Calculated properties

(110) fluorite-type PtSn2 surface, 4.6 Å film / r²SCAN+SOC / surface energy 0.75 J/m2
ordered MgIn4.5Ga0.5 [P4/mmm], cadmium atom occupying a magnesium lattice site (CdMg), 1 in 4 / DFT (PBEsol) / density of states within about 0.4 eV of the Fermi level 0.420 states/eV per atom
Na2TcI6 [R-3], selenium atom occupying an iodine lattice site (SeI), 1 in 24 / DFT (r2SCAN) (remark: doubtful: it includes the strain energy of another functional's geometry) / substitution energy 0.30 eV
Sc2ZrGaN [P4/mmm], neutral gallium vacancy (VGa), 40-atom cell / DFT (r2SCAN) / density of states within about 0.4 eV of the Fermi level 0.550 states/eV per atom
La3AlGa3 [Imm2] / DFT (PBEsol) / bulk modulus 55 GPa
titanium(IV) oxide (TiO2) [Pnma], (001) face, 18.1 Å film / WC / ionization energy 6.58 eV; vs lab value: TiO2 (P42/mnm): ionisation energy 7.57 eV (single crystal, (001) face, UPS work function plus XPS valence-band edge)
Tl6SI4 [P4/mnc], tellurium atom occupying an iodine lattice site (TeI), 1 in 16 / HSE06+SOC (remark: doubtful: the moment doesn't fit the electron count, so bands are partly filled on this k-mesh) / calculated widest gap near the Fermi level 1.315 eV / net spin moment of the cell 0.881 μB / largest spin moment on one atom 0.290 μB / largest orbital moment on one atom, in size 0.099 μB; vs lab value: undoped Tl6SI4 (P4/mnc): band gap 2.04 eV (direct)
Ti2MoAu [Fm-3m], (110) surface, 6.7 Å film / DFT (r2SCAN) / surface energy 2.14 J/m2
YCu4Al2 [I4/mmm] / MS2 / density of states within about 0.4 eV of the Fermi level 0.358 states/eV per atom
Y3PdZn3Ge2 [P31m], neutral Zn-on-Ge antisite, 54-atom cell / DFT-LDA / density of states within about 0.4 eV of the Fermi level 0.444 states/eV per atom
ordered RbMg0.5Cd0.5F3 [Fm-3m] / r²SCAN+D3(BJ)-ATM / mean electron mass 0.54 m_e
HfPtGe [P31m], neutral hafnium vacancy (VHf), 27-atom cell / DFT (PBEsol) / density of states within about 0.4 eV of the Fermi level 0.433 states/eV per atom